{"compound": "LaInS2", "space_group": "R-3m", "system": "at 0.5 GPa", "method": "PET-OMAD-S (machine-learned potential)", "atomic volume [Å3/atom]": 27}
{"compound": "ordered HgS0.5Te0.5", "space_group": "Pmc2_1", "method": "SevenNet-l3i5 (machine-learned potential)", "atomic volume [Å3/atom]": 32}
{"compound": "ordered In0.5Al0.5As0.75Sb0.25", "space_group": "R3m", "method": "PET-OMat-S (machine-learned potential)", "atomic volume [Å3/atom]": 28}
{"compound": "MgLaIrGe2 (magnesium lanthanum iridium germanide)", "space_group": "I-4m2", "system": "+1.2% uniaxial strain parallel to [001]", "method": "HSE06 hybrid DFT", "atomic volume [Å3/atom]": 20}
{"compound": "Al1 Ga5 P2 Sb4", "space_group": "C2", "system": "(001) biaxial strain, ε = -1.6%", "method": "GGA-PBEsol", "atomic volume [Å3/atom]": 25}
{"compound": "Co7Ni5", "space_group": "Pmm2", "system": "+3% uniaxial strain along [001]", "method": "EAM (force field)", "atomic volume [Å3/atom]": 11}
{"compound": "Ir3Sn4", "space_group": "C2/m", "method": "GGA-PBEsol", "atomic volume [Å3/atom]": 20}
{"compound": "TaRu", "space_group": "P4/mmm", "system": "-0.5% biaxial strain in the (100) plane", "method": "TM", "atomic volume [Å3/atom]": 16, "lab value": "unstrained TaRu (P4/mmm): volume = 15.96 Å³/atom (diffraction)"}
{"compound": "La2 O12 Sr2 W2 Zn1", "space_group": "R-3", "method": "HSE06 hybrid DFT", "atomic volume [Å3/atom]": 13}
{"compound": "LaIrSi2 (lanthanum iridium silicide)", "space_group": "Cmcm", "method": "r2SCAN meta-GGA", "atomic volume [Å3/atom]": 19}
{"compound": "La3CeCu2O8", "space_group": "Amm2", "system": "at 4 GPa", "method": "SevenNet-0 (machine-learned potential)", "atomic volume [Å3/atom]": 14}
{"compound": "YScAl2N4 (yttrium scandium aluminum nitride)", "space_group": "I-4m2", "method": "HSE06 hybrid DFT", "atomic volume [Å3/atom]": 11}
{"compound": "Ba2Mg6PbSi2 (barium magnesium lead silicide)", "space_group": "Cm", "method": "r2SCAN meta-GGA", "atomic volume [Å3/atom]": 27}
{"compound": "Nb-Ru-Al compound Nb3Ru4Al", "space_group": "R-3m", "method": "PET-MAD-S 1.6 (machine-learned potential)", "atomic volume [Å3/atom]": 15}
{"compound": "Ir2 Ni1 Os1 Ta2 Zn2", "space_group": "C222", "system": "P-4m2-type ordering", "method": "GGA-PBEsol", "atomic volume [Å3/atom]": 14}
{"compound": "Br2 Cd1 I4 In1 Rb1", "space_group": "C2", "method": "vdW-DF2", "remark": "doubtful: it relaxed to a cell whose proportions differ from the given one's by over 8%", "atomic volume [Å3/atom]": 45}
{"compound": "half-Heusler NiMnSb", "space_group": "F-43m", "system": "+0.75% biaxial strain in the (001) plane", "method": "PET-OMat-S (machine-learned potential)", "atomic volume [Å3/atom]": 17, "lab value": "unstrained NiMnSb (F-43m): volume = 17.35 Å³/atom (diffraction)"}
{"compound": "Co-Ga compound Co7Ga3", "space_group": "C2/m", "method": "GGA-PBEsol", "atomic volume [Å3/atom]": 11}
{"compound": "Nb7Ru", "space_group": "Im-3m", "system": "+4.5% uniaxial strain along [001]", "method": "MACE-MPA-0 (machine-learned potential)", "atomic volume [Å3/atom]": 18}
{"compound": "Mn-Ru-Ga compound MnRu2Ga", "space_group": "R-3m", "system": "(10-10) biaxial strain, ε = +1.5%", "method": "GGA-PBEsol", "atomic volume [Å3/atom]": 13}
{"compound": "ordered Ga0.5Al0.5P0.625As0.375", "space_group": "Pmm2", "method": "GFN1-xTB (tight binding)", "atomic volume [Å3/atom]": 22}
{"compound": "Ge2 Pd2 Pt1 Si1 Ti3", "space_group": "Amm2", "system": "+3% uniaxial strain parallel to [001]", "method": "PET-OMat-S (machine-learned potential)", "atomic volume [Å3/atom]": 16}
{"compound": "AlPO4", "space_group": "P6422", "system": "+2% biaxial strain in the (0001) plane", "method": "GGA-PBEsol", "atomic volume [Å3/atom]": 15, "lab value": "unstrained AlPO4 (P3121): volume = 12.86 Å³/atom (diffraction)"}
{"compound": "Hf5Te4 (hafnium telluride)", "space_group": "I4/m", "method": "r2SCAN meta-GGA", "atomic volume [Å3/atom]": 24}
{"compound": "Ce2 Cl5 O2", "space_group": "Cmmm", "system": "(010) biaxial strain, ε = -0.75%", "method": "SevenNet-l3i5 (machine-learned potential)", "atomic volume [Å3/atom]": 29}
{"compound": "Na2CuF4 (sodium copper fluoride)", "space_group": "P2_1/c", "method": "r2SCAN meta-GGA", "atomic volume [Å3/atom]": 12, "lab value": "volume = 12.26 Å³/atom (diffraction)"}
{"compound": "O6 Sb1 Y1 Zr1", "space_group": "P312", "method": "r2SCAN meta-GGA", "atomic volume [Å3/atom]": 13}
{"compound": "Co3CuIn2", "space_group": "P3m1", "system": "at 4.5 GPa", "method": "GGA-PBEsol", "atomic volume [Å3/atom]": 14}
{"compound": "La4In2O (lanthanum indium oxide)", "space_group": "I4/mmm", "method": "HSE06 hybrid DFT", "atomic volume [Å3/atom]": 30}
{"compound": "SiC", "space_group": "P3m1", "method": "DFT-LDA", "atomic volume [Å3/atom]": 10, "lab value": "SiC (R3m): volume = 10.36 Å³/atom (diffraction)"}
{"compound": "RhCuAl2", "space_group": "P4/mmm", "method": "BEEF-vdW", "atomic volume [Å3/atom]": 14}
{"compound": "TbPtAs (terbium platinum arsenide)", "space_group": "F-43m", "method": "GGA-PBEsol", "atomic volume [Å3/atom]": 21}